Compound; Symmetry; Case; Theory; Volume per atom [A^3/atom]; lab value
CoZrTa2O8; P2, No. 3; -; PBE+U; 12.0; -
wurtzite AlAs; P63mc; -; r2SCAN+rVV10; 22.7; AlAs (F-43m): volume = 22.67 Å³/atom (diffraction)
HfSnSSe3; P3m1, No. 156; under an applied pressure of 1.5 GPa; LDA; 22.3; -
Cd3Hg2S2Te3; Cm, No. 8; -1.5% (001) biaxial strain; Stillinger-Weber (force field); 29.6; -
Pt4SSe4Te3; Cm, No. 8; +2.4% (001) biaxial strain; PBE+D3(BJ); 22.1; -
CdSnO2; P4mm, No. 99; under an applied pressure of 1 GPa; rev-vdW-DF2; 16.8; -
LiLuO2; R-3m, No. 166; -; PBE; 11.9; -
Ge3Sn3C2; R3m, No. 160; -; revPBE; 21.4; -
HfZrN2; C2, No. 5; -; r2SCAN; 11.8; -
Na2NbBiO6; R3, No. 146; -; PBEsol; 13.7; -
AlBN2; Cm, No. 8; -0.5% (001) biaxial strain; PBE; 8.8; -
PtNi; Pmmn; -; SevenNet-l3i5 (machine-learned potential); 13.3; -
KLaCd2O4; P4/mmm, No. 123; under uniaxial strain of +0.5% in the [100] direction; PBEsol; 16.1; -
Ge3Si; C2/m, No. 12; -; r2SCAN+rVV10; 22.0; -
Ga3AlAs4; P3m1, No. 156; -; MACE-MPA-0+D3(BJ) (machine-learned potential); 22.9; -
InBP2; P-4m2, No. 115; -; revPBE; 18.6; -